Calculated properties

DFT-PBE predicts that a bismuth-on-tellurium substitution (next to 2 Mn and 2 Zn) in manganese zinc telluride (MnZn₂Te₃) (space group Cm) (substituted fraction x = 1/18) has a lattice parameter a of 7.656 Å, a lattice parameter b of 13.23 Å, a c of 4.367 Å, a ⟨d⟩ from the doped site to its 4 NNs of 2.748 Å and a ΔV_atom/V_atom of 0.180 %.
HSE06+D3(BJ) gives the (112̄0) face of indium gallium antimonide (InGaSb₂) (space group P3m1) (6.8 Å thick) an electron affinity (EA) of 4.19 eV.
PBE+D3(BJ) gives a two-dimensional structure of vanadium niobium sulfide (VNbS₄) (space group Pm) (number of layers: 2) a computed VBM–CBM gap of 0.00 eV.
DFT-PBE predicts that the (010) face of AlGa₂NAs₂ (space group Imm2) (7.7 Å thick) has a ⟨d_NN⟩ of 2.187 Å, a z_max − z_min of the slab's atomic positions of 6.466 Å and a separation of the closest pair of atoms of 1.932 Å.
DFT-PBE gives a nitrogen-on-oxygen substitution (next to 1 Hf and 2 Ti) in hafnium titanium oxide (HfTiO₄) (space group Cm) (doped with 4.17% nitrogen) a total spin magnetic moment of the cell of 1 μ_B and a maximum local spin moment of 0.597 μ_B.
PBEsol+D3 gives a two-dimensional structure of 2H-SnS₂ (number of layers: 2) a VBM depth below vacuum of 6.65 eV. Experimentally, SnS2 (P-3m1) has an ionisation energy of 6.44 eV (single crystal, 300 K, slight surface contamination, possible band bending, XPS).
SevenNet-l3i5 (machine-learned potential) gives NbMo (space group Cmmm) a ΔH_f of -0.09 eV atom⁻¹.
EAM (force field) predicts that Cu5Al (space group P2/m) (remark: without LO-TO splitting) has an ω_max(Γ) of 303 cm^-1.
DFT-PBEsol predicts that the (001) face of MnP-type RuAs (6.3 Å thick) has a work function φ of 4.99 eV.
PBE0 gives a neutral H interstitial in YNbO4 (space group P2/c) (24-atom cell) a computed max. energy gap near E_F of 3.764 eV, a computed E_LUMO − E_HOMO of 1.746 eV, a total spin magnetic moment of the cell of 1 μ_B and a maximum local spin moment of 0.371 μ_B. As measured, undoped YNbO4 (monoclinic fergusonite, C2/c) has a band gap of 4.55 eV (powder, UV-vis diffuse reflectance).
DFT (LDA) gives the (010) face of HgCd₂STe₂ (space group Imm2) (4.5 Å thick) a VBM depth below vacuum of 5.32 eV.
PBE+D3(BJ) predicts that a sheet of WS2 (space group P63/mmc) (5 layers) has a cleavage energy E_cl of 0.59 J m⁻².
DFT-PBE gives Ti₂Si₂N₄SO (space group Cm) a crystallographic density D_x of 3.158 g/cm3, a ⟨d_NN⟩ of 1.797 Å, a lattice parameter a of 5.336 Å, a lattice parameter b of 9.855 Å, a c of 5.192 Å and a conventional-cell β of 99.57 degrees.
DFT (LDA) gives Ca2Si (space group Fm-3m) a V/N of 29.2 Å3/atom.
SevenNet-l3i5 (machine-learned potential) gives the (100) face of hafnium tin oxide (HfSnO₄) (space group Cmmm) (13.4 Å thick) a surface formation energy of 0.86 J m⁻².
PBE+D3(BJ) predicts that Ta₂PdN₃Br₃ (space group Cm) has a ΔH_f of -0.52 eV atom⁻¹.
DFT-r2SCAN predicts that V substituting for Ti (site 2 of 2) in La2Ti2O7 (space group Cmc21) (1 in 8) has a lattice parameter a of 3.907 Å, a lattice parameter b of 25.61 Å, a c of 5.565 Å, a ⟨d⟩ from the doped site to its 5 NNs of 1.909 Å and a ΔV_atom/V_atom of -0.240 %.
revPBE predicts that hexagonal YPdAl (space group P-62m) has a computed VBM–CBM gap of 0.00 eV.
TPSS gives zirconium iron germanide (ZrFe₆Ge₆) (space group P6/mmm) a N(E) within ~0.4 eV of E_F of 0.819 states/eV per atom, a spin polarisation in the vicinity of the Fermi level of -18.52 % and a maximum local spin moment of 1.806 μ_B. Measurements on it find an ordered moment of 1.96 μB (for Fe, 2 K, powder neutron diffraction).
DFT-PBE gives the (100) face of strontium hafnium titanium oxide (Sr₂HfTiO₆) (space group I4/m) (5.7 Å thick) a ⟨d_NN⟩ of 2.027 Å, a z_max − z_min of the slab's atomic positions of 4.788 Å and a separation of the closest pair of atoms of 1.776 Å.
DFT-r2SCAN predicts that the (11-20) surface of WC-type NbN (space group P-6m2) (8.9 Å film) (remark: doubtful: it includes the strain energy of another functional's geometry) has a surface formation energy of 3.17 J m⁻².
DFT-PBE predicts that a carbon-on-nitrogen substitution (next to 2 Nb and 4 Ta) in tantalum niobium nitride (TaNbN₂) (space group Pmm2) (doped with 12.5% carbon) (remark: doubtful) has a N(E) within ~0.4 eV of E_F of 0.235 states/eV per atom.
DFT-r2SCAN gives a tungsten-on-titanium substitution in hafnium titanium nitride (HfTiN₂) (space group P4/mmm) (substituted fraction x = 1/8) a lattice parameter a of 3.112 Å, a c of 4.396 Å, a ⟨d⟩ from the doped site to its 6 NNs of 2.246 Å and a ΔV_atom/V_atom of 0.104 %.
revPBE gives a (001) slab of cobalt gallium arsenide (Co₂GaAs) (film thickness ~9 Å, plane indexed on the ordered lattice, Pt replacing the outermost Co atoms) (remark: doubtful) a work function φ of 4.79 eV.
DFT-PBEsol gives neutral antisite titanium on the niobium sublattice in titanium niobium oxide (TiNbO₄) (space group Pmma) (periodic cell with 24 atoms) a N(E) within ~0.4 eV of E_F of 0.572 states/eV per atom.
DFT-PBEsol predicts that Al₄P₂AsSb (space group Pmm2) (remark: doubtful) has an orientationally averaged electronic relative permittivity ε_r,∞ of 9.653 and a directionally averaged long-wavelength refractive index of 3.107.
r2SCAN+rVV10 predicts that the (010) face of VCoCu intermetallic (space group Imm2) (7.0 Å thick) has a computed VBM–CBM gap of 0.00 eV.
PET-OMat-S (machine-learned potential) predicts that a neutral P vacancy in Al3GaP4 (space group P-43m) (32-atom cell, from the pure elements) has a defect formation energy of 3.66 eV.
DFT-PBE gives barium strontium titanium oxide (BaSrTi₂O₆) (space group Fm3̄m) (remark: doubtful) an orientationally averaged effective hole mass (harmonic average) of 1.142 m0.
DFT (LDA) predicts that the (101) face of AlIn intermetallic (space group P4/mmm) (12.9 Å thick) has a N(E) within ~0.2 eV of E_F of 0.472 states/eV per atom.
vdW-DF-C09 predicts that the (101̄0) face of Ca₂NH (space group P3̄m1) (12.0 Å thick) has a surface formation energy of 1.16 J m⁻².
DFT-PBE predicts that the (111) surface of Al3Co (space group Pm-3m) (10.8 Å film) has a work function φ of 4.26 eV.